Calculated properties

When a sheet of SiBiTe3 (space group P-31m) (2 layers) is calculated with r²SCAN+D3(BJ), the electron affinity is 3.85 eV.
When the (10-11) surface of VMo6 (space group R-3m) (7.5 Å film) is calculated with r²SCAN+rVV10, the work function is 4.16 eV.
When a neutral B interstitial in VB3 (space group R-3m) (32-atom cell, V-rich) is calculated with mBEEF (remark: doubtful: it includes the strain energy of another functional's geometry), the formation energy is 3.30 eV.
When Pb<sub>6</sub>STe<sub>2</sub>Se<sub>3</sub> (space group C2/m) is calculated with hybrid DFT (HSE06), the density is 8.020 g/cm³, the mean distance to the nearest neighbour is 3.072 Å, the lattice constant a is 22.96 Å, the lattice constant b is 4.418 Å, the lattice constant c is 7.649 Å and the β of the conventional cell is 109.4 °.
When a 2D sheet of PbI<sub>2</sub> (space group P3m1) (1 layer) is calculated with DFT (LDA), the theoretical smallest direct gap is 2.741 eV. Experiment gives PbI2 (R-3m) a band gap of 2.98 eV (film, 1 layer, scanning tunnelling spectroscopy).
We ran DFT-PBEsol on boron substituting for aluminum (site 2 of 4) in ordered In<sub>0.375</sub>Ga<sub>0.125</sub>Al<sub>0.5</sub>As (space group Pm) (25% B) and found that its theoretical widest gap near the Fermi level is 0.331 eV and its theoretical gap between filled and empty levels is 0.331 eV.
When a (11-20)-oriented GaBAs<sub>2</sub> surface (space group P3m1) (14.6 Å film) is calculated with DFT (LDA) (remark: doubtful: it includes the strain energy of another functional's geometry), the surface energy is 0.47 J/m².
We ran HSEsol on AcCN<sub>2</sub>F (space group P2<sub>1</sub>/m) and found that its theoretical widest gap near the Fermi level is 4.619 eV and its theoretical gap between filled and empty levels is 4.619 eV.
When the (110) surface of Ta3W4Cr (space group P4/mmm) (6.7 Å film) is calculated with DFT (r2SCAN), the work function is 4.81 eV.
When a neutral vacancy on the nickel sublattice in a sheet of NiTeS (36-atom cell) is calculated with r²SCAN+rVV10, the theoretical gap between filled and empty levels is 0.000 eV.
When a (001)-oriented CoPSe surface (space group Pbca) (11.1 Å film) is calculated with HSE12, the electron affinity is 4.04 eV.
When a neutral vacancy on the sulfur sublattice (next to 1 Mo and 2 Nb) in a sheet of VMoNbS<sub>6</sub> (27-atom cell) is calculated with DFT-PBEsol, the density of states within about 0.4 eV of the Fermi level is 0.528 states/eV per atom.
When tungsten substituting for tantalum in MgSc<sub>2</sub>TaN<sub>4</sub> (space group P2/m) (1 in 4) is calculated with hybrid DFT (HSE06), the density of states within about 0.4 eV of the Fermi level is 0.137 states/eV per atom.
When a (100)-oriented ordered YSc<sub>1.5</sub>Ga<sub>0.5</sub>N<sub>3</sub> surface (space group C2/m) (20.6 Å film) is calculated with vdW-DF2, the electron affinity is 3.09 eV.
When ZnGa<sub>4</sub>As<sub>4</sub>S (space group R3m) is calculated with optB86b-vdW (remark: doubtful: it includes the strain energy of another functional's geometry), the formation energy is -0.41 eV per atom.
When mercury substituting for gallium (site 2 of 3) in ordered In<sub>0.625</sub>Ga<sub>0.375</sub>Se<sub>0.625</sub>S<sub>0.375</sub> (space group P3m1) (16.7% Hg) is calculated with rVV10, the theoretical gap between filled and empty levels is 0.000 eV.